Simulation summary

When BaZn2As2 (tetragonal ThCr2Si2-type (beta), I4/mmm) is measured, the band gap is 0.23 eV (ceramic, four-probe dc conductivity). We ran an optimally tuned hybrid with spin-orbit coupling on α-BaZn2As2 (r2SCAN-optimized structure) and found that its theoretical energy band gap is 0.7 eV.
When cubanite (CuFe2S3) is calculated with r2SCAN+rVV10, the ΔHf is -0.5 eV atom⁻¹.
Measurements on GeS2 (P21/c) find a volume of 25.78 Å³/atom (diffraction). We ran r2SCAN+D4 on β-GeS2 and found that its volume is 26 Å3/atom.
Measurements on CaZn2 (Imma) find a formation enthalpy of -22.5 kcal/mol (298 K). When CaZn2 (Imma) is calculated with DFT (r2SCAN), the ΔHf is -0.3 eV atom⁻¹.
Measurements on Zn3As2 (P42/nmc) find a formation enthalpy of -136 kJ/mol. When Zn3As2 (P42/nmc) is calculated with PBE0, the ΔHf is -0.2 eV atom⁻¹.
In experiments on CuO (C2/c), the highest zone-centre phonon is 633.5 cm⁻¹ (monoclinic tenorite, powder, in situ Raman). We ran PET-OMat, harmonic, on a structure that the potential relaxed and DFT didn't on monoclinic CuO (C2/c) (remark: without LO-TO splitting) and found that its top zone-centre optical mode is 518 cm^-1.
Experiment gives Cs2HgSn3Se8 (P212121) a volume of 33.20 Å³/atom (293 K, diffraction). We ran HSE06+D3 on Cs2HgSn3Se8 (P212121) and found that its volume is 32 Å3/atom.
We ran revPBE on BaZnF4 (Cmc21) and found that its effective isotropic shear modulus μ is 19.8 GPa, its polycrystalline Young's modulus E is 52.4 GPa, its Poisson's ratio (polycrystalline average) is 0.326, its elastic constant C11 is 103 GPa, its elastic constant C12 is 35.3 GPa and its elastic constant C13 is 52.8 GPa.
When SrGeO3 (Pm-3m) is measured, the smallest direct gap is 3.5 eV (cubic perovskite). When cubic SrGeO3 is calculated with r2SCANh, the theoretical smallest valence-to-conduction band separation at the same k-point is 2.73 eV.
In experiments on LaCuOS (P4/nmm), the band gap is 3.1 eV. When LaCuOS (P4/nmm) (r2SCAN-optimized structure) is calculated with mTASK, the theoretical smallest valence-to-conduction band separation at the same k-point is 2.53 eV.
When marcasite-type RuP2 (Pnnm) is calculated with AM05, the ΔHf is -0.7 eV atom⁻¹.
As measured, TbScO3 (Pnma) has an optical gap of 5.61 eV (extrapolated as a direct edge, at an unstated temperature, by spectroscopic ellipsometry, on a film). When orthorhombic perovskite TbScO3 (r2SCAN-optimized structure) is calculated with PBE0 (remark: 4f levels left out), the theoretical energy band gap is 7.1 eV.
When BaMn2As2 (I4/mmm) is calculated with vdW-DF-cx, the volume is 21 Å3/atom.
When LaNiC2 (Amm2) is calculated with vdW-DF3-opt2, the ΔHf is -0.3 eV atom⁻¹.
Experimentally, OsSb2 (Pnnm) has a = 5.912, c = 3.196 Å (on the paper's own axes). When marcasite-type OsSb2 is calculated with PBE+D3, the a is 5.964 Å, the b is 6.704 Å and the c is 3.206 Å.
When hedenbergite (CaFeSi2O6) is calculated with DFT (r2SCAN), the spin magnetic moment of Fe is 3.43 Bohr magnetons.
When LuPt3 (Pm-3m) is measured, the volume is 16.33 Å³/atom (diffraction). When L12 LuPt3 (Pm-3m) is calculated with SCAN, the volume is 16 Å3/atom.
In experiments on Cs2Cd3Te4 (Ibam), the band gap is 2.45 eV (single crystal, direct, undoped). When Cs2Cd3Te4 (Ibam) is calculated with hybrid DFT (HSE06), the theoretical energy band gap is 2.5 eV.
When Sr2MgSi2O7 (P-421m) is measured, a = 8.011, c = 5.164 Å (295 K, powder XRD). We ran r2SCAN+rVV10 on melilite-type Sr2MgSi2O7 and found that its a is 7.988 Å and its c is 5.140 Å.
As measured, FeSb2O4 (P42/mbc) has an ordered moment of 3.8 μB (for Fe, roughly, at 4.2 K, by neutron diffraction, on a powder). When schafarzikite (FeSb2O4) is calculated with rev-vdW-DF2, the spin magnetic moment of Fe is 3.31 Bohr magnetons.
When Sc3In (P63/mmc) is measured, a = 6.421, c = 5.183 Å (diffraction). We ran HSEsol on hexagonal Sc3In (P63/mmc) and found that its a is 6.336 Å and its c is 5.187 Å.
When GaCl3 (C2/m) is calculated with r2SCAN-L, the theoretical energy band gap is 4.4 eV.
As measured, Ag5SbS4 (Cmc21) has a = 7.873, b = 12.467, c = 8.583 Å (diffraction, on the paper's own axes). We ran DFT (LDA) on stephanite (Ag5SbS4) (remark: it relaxed far from the starting structure) and found that its a is 7.562 Å, its b is 12.241 Å and its c is 8.187 Å.
In experiments on TaB2 (P6/mmm), the shear modulus is 228 GPa (powder) and the Young's modulus is 551 GPa. We ran r2SCAN+D3 on AlB2-type TaB2 (P6/mmm) and found that its effective isotropic shear modulus μ is 214 GPa, its polycrystalline Young's modulus E is 527 GPa, its Poisson's ratio (polycrystalline average) is 0.230, its elastic constant C11 is 641 GPa, its elastic constant C12 is 148 GPa and its elastic constant C13 is 222 GPa.